Simulation summary

high-temperature Ru₂Ge₃, +1.5% biaxial strain in the (001) plane by DFT-HSE06 -> average volume per atom 15 A^3/atom; vs experiment: unstrained Ru2Ge3 (P-4c2): volume = 14.76 Å³/atom (diffraction)
HfRb₂IBr₅ in I4mm by DFT-PBEsol -> average volume per atom 35 A^3/atom
NiPtV in P6̄m2 by DFT-PBEsol -> average volume per atom 13 A^3/atom
Ti₈TaZrHf₂ in C2/m by DFT-HSE06 -> average volume per atom 19 A^3/atom
Rb2AcYTe3S in Pm by DFT-r2SCAN -> average volume per atom 38 A^3/atom
rock-salt InP, -0.5% biaxial strain in the (110) plane by GFN1-xTB (tight binding) -> average volume per atom 20 A^3/atom; vs experiment: unstrained InP (F-43m): volume = 25.41 Å³/atom (diffraction)
TaNbCo3Cu in R3m by DFT-r2SCAN -> average volume per atom 13 A^3/atom
In₂Pd in Fm3̄m by DFT (LDA) -> average volume per atom 21 A^3/atom